First-principles data

Q: What does MACE-MPA-0 (machine-learned potential) give for SrTl [No. 221] (-1.2% biaxial strain parallel to (001))?
A: The mean atomic volume is 34.4 A^3/atom.
Measurements on unstrained SrTl (Pm-3m) find a volume of 32.58 Å³/atom (diffraction).

Q: What does MACE-MPA-0 (machine-learned potential) give for Hf₄CdAlC₂ [No. 187]?
A: The mean atomic volume is 17.1 A^3/atom.

Task: estimate the WC result for SrZn₅ [No. 191].
Answer: mean atomic volume 17.8 A^3/atom
When SrZn5 (Pnma) is measured, the volume is 19.59 Å³/atom (diffraction).

Q: What does PET-OMat-S (machine-learned potential) give for SrCaTiSnO6 [I-4] (-0.5% biaxial strain in the (100) plane)?
A: The mean atomic volume is 12.5 A^3/atom.

Task: estimate the PET-OMAD-S (machine-learned potential) result for ScInGa₄Al₂N₈ [No. 119].
Answer: mean atomic volume 12.0 A^3/atom

Q: What does PBE give for RbTaO3 [Amm2]?
A: The mean atomic volume is 13.7 A^3/atom.
In the lab, RbTaO3 (C2/m) shows a volume of 16.53 Å³/atom (diffraction).

Task: estimate the PBEsol result for HfTiZr2O8 [P-42m] (-3% uniaxial strain along [001]).
Answer: mean atomic volume 10.5 A^3/atom

Task: estimate the MACE-MPA-0 (machine-learned potential) result for body-centered cubic V.
Answer: mean atomic volume 13.2 A^3/atom
Experiment gives it a volume of 13.85 Å³/atom (diffraction).

Q: What does PBEsol give for In₄GaPAs₄ [No. 107]?
A: The mean atomic volume is 21.8 A^3/atom.

Task: estimate the PET-MAD-S 1.6 (machine-learned potential) result for Nb₅N₆ [No. 193] (+1% biaxial strain parallel to (112̄0)).
Answer: mean atomic volume 11.3 A^3/atom
As measured, unstrained Nb5N6 (P63/mcm) has a volume of 11.02 Å³/atom (diffraction).

Q: What does MACE-MPA-0 (machine-learned potential) give for PbSn₄S₅ [No. 139]?
A: The mean atomic volume is 25.5 A^3/atom.

Task: estimate the r2SCAN result for In₂GaAl₃P₆ [No. 115] (-2% biaxial strain parallel to (110)).
Answer: mean atomic volume 21.6 A^3/atom